Calculated properties

According to HSE06, cubic K2TaVO6 (space group Fm-3m, No. 225) (fixed K2TaNbO6 cell) has a calculated E_g of 1.6 eV. At the PBEsol level, cubic SnSiO4 (space group F-43m, No. 216) (at 1.5 gigapascals) shows a calculated E_g of 3.1 eV. According to HSE06@PBE, Mg5Cd3S8 (space group P-4) (+0.5% uniaxial strain along [100]) has a calculated E_g of 3.5 eV. At the HSE06@PBE level, orthorhombic Ga2Al3Sb5 (space group Imm2, No. 44) (biaxially strained by -2.25% in the (100) plane, cell otherwise fixed) shows a calculated E_g of 1.3 eV. According to HSE06+D3(BJ), Cs3Rb5O4 (space group Cm) (Cm order with 58% unlike pairs) has a calculated E_g of 1.4 eV. According to HSE06@PBE, Ge2As2Te5 (space group P-3m1) (remark: doubtful: the k-points may have missed a band edge, or a crossing of bands) has a calculated E_g of 0.5 eV. At the r²SCAN level, CaMgPt6O8 (space group Pm-3) shows a calculated E_g of 0.0 eV. At the HSE06@PBE level, trigonal InGa2N3 (space group P3m1, No. 156) shows a calculated E_g of 1.6 eV. At the PBE level, elemental silver (under uniaxial strain of +2.4% in the [110] direction) shows a calculated E_g of 0.0 eV. Experiment gives unstrained Ag (Fm-3m) a band gap of 0 eV (a metal, no gap). According to SCAN, B3 aluminium phosphide has a calculated E_g of 1.9 eV. Experiment gives it a band gap of 2.5 eV (sphalerite, 298 K). At the PBE0@PBE level, orthorhombic HfSnO4 (space group Cmmm, No. 65) shows a calculated E_g of 4.7 eV. At the r2SCAN+rVV10 level, orthorhombic SnGeTe2 (space group Pmn2_1, No. 31) (remark: doubtful: so small a gap may close between the k-points) shows a calculated E_g of 0.0 eV. According to GW (G0W0 from PBE), trigonal Mo2Se3Te (space group P3m1, No. 156) (biaxially strained by -3% in the (0001) plane, cell otherwise fixed) (remark: doubtful) has a calculated E_g of 0.2 eV. Experimentally, Mo2Se3Te (alloy, P63/mmc) has an optical gap of 1.42 eV (1 layer, photoluminescence peak). At the r2SCAN0 level, LiScSTe (space group Pmm2) (-1% biaxial strain in the (001) plane) (remark: doubtful: the step to a band edge, which was taken from another method's bands, may not hold here) shows a calculated E_g of 1.5 eV. At the PBE level, hexagonal ScY (space group P-6m2, No. 187) shows a calculated E_g of 0.0 eV. At the HSE06@PBE level, orthorhombic silver tellurite (space group Pma2, No. 28) shows a calculated E_g of 2.4 eV.